{"formula": "monoclinic LuScSi2O7", "sg": "C2/m", "case": "ordering with C2 symmetry, 67% of pairs unlike", "xc": "DFT (PBEsol)", "remark": "doubtful: a label or description may not fit the structure that was computed", "configurational energy relative to the ordered C2 structure containing 100% unlike pairs [meV atom⁻¹]": 0.299}
{"formula": "monoclinic Hf6CN3", "sg": "Pm", "xc": "DFT (r2SCAN)", "a [Å]": 5.577, "unit-cell parameter b [Å]": 3.221, "cell length c [Å]": 7.998, "density ρ [g/cm^3]": 13.37, "mean nearest-neighbour distance [Å]": 2.266, "β (conventional cell) [degrees]": 103.4}
{"formula": "orthorhombic ordered Sn0.25Si0.75O2", "sg": "Cmmm", "case": "shear strain of +3.38% between the [010] and [001] directions", "xc": "DFT (r2SCAN)", "m_h* (harmonic average over directions) [m_e]": 1.366, "total energy per atom referenced to zero strain [meV atom⁻¹]": 4.125, "shear stress component [GPa]": 4.432}
{"formula": "orthorhombic TaMo2ReS8", "sg": "Pmm2", "xc": "rev-vdW-DF2", "average electron effective mass [m_e]": 0.65}
{"formula": "hexagonal MnGa2SiO6", "sg": "P-6m2", "xc": "DFT (PBE)", "remark": "doubtful: it includes the strain energy of another functional's geometry", "ΔH_f [eV per atom]": -1.71}
{"formula": "Pb2ZrSnO6", "sg": "Pmm2", "case": "-0.5% biaxial strain in the (001) plane", "xc": "DFT (PBE)", "average electron effective mass [m_e]": 0.48}
{"formula": "Ni", "sg": "Im-3m", "xc": "DFT (PBE)", "net magnetization [μB per atom]": 0.56, "experiment": "Ni (bcc, Im-3m): saturation moment per atom = 0.52 μB (film under 3.5 nm thick on GaAs(001))"}
{"formula": "β-GaSe", "sg": "P63/mmc", "xc": "PET-OMAD-S+D3(BJ) (machine-learned potential)", "remark": "without LO-TO splitting", "ω_max(Γ) [1/cm]": 308, "experiment": "highest zone-centre phonon = 306.4 cm⁻¹ (hexagonal layered (beta), single crystal, Raman scattering)"}
{"formula": "cubic Cs4ZnCl6", "sg": "Im-3m", "case": "+3% uniaxial deformation along [001]", "xc": "DFT (PBEsol)", "density ρ [g/cm^3]": 3.011, "mean nearest-neighbour distance [Å]": 2.815, "smallest first-neighbour distance of cesium [Å]": 3.363, "longest Cs–neighbour distance in the first coordination sphere [Å]": 3.429, "mean strain normal to the load axis [%]": -0.797}
{"formula": "tetragonal Mo2Pt2Cu", "sg": "I4mm", "xc": "DFT (PBEsol)", "average DOS within approximately ±0.2 eV of the Fermi level [states/eV per atom]": 0.594}
{"formula": "monoclinic NiCuSe2S2", "sg": "P2/m", "xc": "DFT (PBEsol)", "a [Å]": 4.795, "unit-cell parameter b [Å]": 3.640, "cell length c [Å]": 5.739, "density ρ [g/cm^3]": 5.708, "mean nearest-neighbour distance [Å]": 2.282, "β (conventional cell) [degrees]": 90.51}
{"formula": "orthorhombic SrPbZr2O6", "sg": "Pmm2", "case": "under 2.5 GPa", "xc": "DFT (PBEsol)", "remark": "doubtful", "m_h* (harmonic average over directions) [m_e]": 1.814}
{"formula": "tetragonal ordered InAs0.8Sb0.2", "sg": "I-4m2", "case": "shear strain of +1.5% between the [100] and [001] directions", "xc": "PBE+D4", "total energy per atom referenced to zero strain [meV atom⁻¹]": 0.633, "shear stress component [GPa]": 0.467}
{"formula": "SnO2", "sg": "I41/amd", "case": "on the lattice of TiO2", "xc": "DFT (LDA)", "remark": "without LO-TO splitting", "ω_max(Γ) [1/cm]": 1023, "experiment": "unstrained SnO2 (rutile, P42/mnm): highest zone-centre phonon = 782 cm⁻¹ (single crystal, B2g, Raman active)"}
{"formula": "RhAl3", "sg": "Pm-3m", "case": "+2% uniaxial strain along [111]", "xc": "revTPSS", "average DOS within approximately ±0.2 eV of the Fermi level [states/eV per atom]": 0.308, "⟨v_F⟩ [10⁵ m/s]": 6.237, "total energy per atom referenced to zero strain [meV atom⁻¹]": 2.522, "axial stress under uniaxial loading (tensile positive) [GPa]": 2.700}
{"formula": "SrSn3O4", "case": "sheet", "xc": "DFT (PBEsol)", "remark": "doubtful", "ionisation energy [eV]": 5.33}
{"formula": "LaOBiS2", "sg": "P4/nmm", "case": "+0.75% uniaxial strain along [110]", "xc": "PBE+D3(BJ)", "a [Å]": 4.035, "cell length c [Å]": 13.88, "density ρ [g/cm^3]": 6.294, "mean nearest-neighbour distance [Å]": 2.521, "smallest first-neighbour distance of sulfur [Å]": 2.500, "longest S–neighbour distance in the first coordination sphere [Å]": 2.879, "experiment": "unstrained LaOBiS2 (tetragonal layered, CeOBiS2 type, P4/nmm): a = 4.065, c = 13.861 Å (300 K, synchrotron powder XRD)"}
{"formula": "β-tin Ge", "xc": "DFT (r2SCAN)", "mean atomic volume [Å^3/atom]": 18.6, "experiment": "Ge (Fd-3m): volume = 22.63 Å³/atom (diffraction)"}
{"formula": "rhombohedral PbZnS2", "sg": "R-3m", "xc": "DFT (PBE)", "remark": "doubtful: so small a gap may close between the k-points", "calculated bandgap energy [eV]": 0.06}
{"formula": "tetragonal TiGe", "sg": "P4/nmm", "xc": "MACE-MPA-0 (machine-learned potential)", "mean atomic volume [Å^3/atom]": 16.4}
{"formula": "orthorhombic TiNb3Ru4", "sg": "Cmmm", "xc": "SevenNet-l3i5 (machine-learned potential)", "mean atomic volume [Å^3/atom]": 15.7}
{"formula": "trigonal WZr3S2Se6", "sg": "P3m1", "case": "constrained to the WMo3S2Se6 lattice", "xc": "rVV10", "calculated bandgap energy [eV]": 0.00}
{"formula": "InGa5Al2N8", "sg": "I-4m2", "case": "-0.5% biaxial strain in the (001) plane", "xc": "DFT (PBEsol)", "ε_zz (z normal to the (001) plane) [%]": 0.551}
{"formula": "hexagonal ZrN", "sg": "P63/mmc", "case": "+1% uniaxial deformation along [0001]", "xc": "AM05", "average DOS within approximately ±0.2 eV of the Fermi level [states/eV per atom]": 0.275}
{"formula": "orthorhombic NbWCN", "sg": "Pmm2", "case": "(010)-plane biaxial strain: -4.5%", "xc": "DFT (PBEsol)", "lowest ω_opt(Γ) (< 0 if imaginary) [1/cm]": 216.6}
{"formula": "Cs4MnAs2Cl12", "sg": "R-3m", "case": "+1.5% uniaxial strain along [1-100], other dimensions held", "xc": "DFT (PBEsol)", "highest spin magnetic moment among all atomic sites [Bohr magnetons]": 4.209, "total energy per atom referenced to zero strain [meV atom⁻¹]": 0.577, "axial stress under uniaxial loading (tensile positive) [GPa]": 0.406}
{"formula": "tetragonal Zn3S2Te", "sg": "I-4m2", "case": "(001)-plane biaxial strain: -4.5%", "xc": "DFT (PBE)", "ε_zz (z normal to the (001) plane) [%]": 5.021}
{"formula": "Nb2CN", "sg": "P3m1", "xc": "PET-OMAD-S (machine-learned potential)", "remark": "doubtful: it relaxed to a cell whose proportions differ from the given one's by over 8%", "ΔH_f [eV per atom]": -0.44}
{"formula": "trigonal CaCdZnS3", "sg": "P3m1", "xc": "GW (G0W0 from PBE)", "calculated minimum direct energy gap [eV]": 2.542}
{"formula": "ZnO", "case": "-1.2% uniaxial deformation along [0001]", "xc": "Tersoff (force field)", "remark": "without LO-TO splitting", "ω_max(Γ) [1/cm]": 666, "experiment": "unstrained ZnO (P63mc): highest zone-centre phonon = 551.7 cm⁻¹ (single crystal, 10 K, inelastic neutron scattering)"}
{"formula": "orthorhombic AuAlF4", "sg": "Cmmm", "xc": "DFT (PBEsol)", "remark": "doubtful", "m_h* (harmonic average over directions) [m_e]": 1.761}
{"formula": "InAlAsP", "sg": "Pmm2", "xc": "MACE-MPA-0 (machine-learned potential)", "lowest ω_opt(Γ) (< 0 if imaginary) [1/cm]": 84.90}